First-principles data

Experimentally, GaAs (F-43m) has a zone-centre LO phonon of 291 cm⁻¹ (zincblende, 298 K, infrared reflectivity). We ran DFT (r2SCAN) on gallium(III) arsenide and found that its top Γ-point phonon frequency ν_max with the long-range dipole-dipole (LO-TO) correction is 287 cm-1 and its longitudinal optical phonon frequency at the Γ point is 287 cm-1. When rhombohedral Zn2In2S5 [R3m] is calculated with vdW-DF3-opt2, the ΔHf is -0.65 eV per atom. When cubic Ru2VSi [Fm-3m] is calculated with r2SCAN0, the theoretical direct gap Eg^dir is 1.86 eV. In the lab, K4Nb2S11 (Pca21) shows a volume of 25.87 Å³/atom (293 K, diffraction). When orthorhombic K4Nb2S11 [Pca21] is calculated with vdW-DF2, the volume is 27.8 Å3/atom. When inverse spinel copper(II) ferrite [Imma] is calculated with r2SCAN0, the spin magnetic moment μS on the copper atom is 0.77 μB and the spin magnetic moment μS on the iron atom is 4.07 μB. In experiments on CuGaS2 (I-42d), the static permittivity is 7.6. When chalcopyrite CuGaS2 [I-42d] is calculated with DFT (PBE), the total (electronic + ionic) dielectric constant is 11.5. In the lab, Fe2B2O5 (P-1) shows a band gap of 3.6 eV (absorption edge from diffuse reflectance). We ran hybrid DFT (HSE06) on triclinic iron pyroborate [P-1] and found that its theoretical bandgap is 3.50 eV. When Cs2NaBiCl6 (Fm-3m) is measured, the optical gap is 3.1 eV (powder, diffuse reflectance). We ran r2SCAN with spin-orbit coupling on Cs2NaBiCl6 [Fm-3m] (on the r2SCAN+rVV10 structure) and found that its theoretical bandgap is 3.21 eV.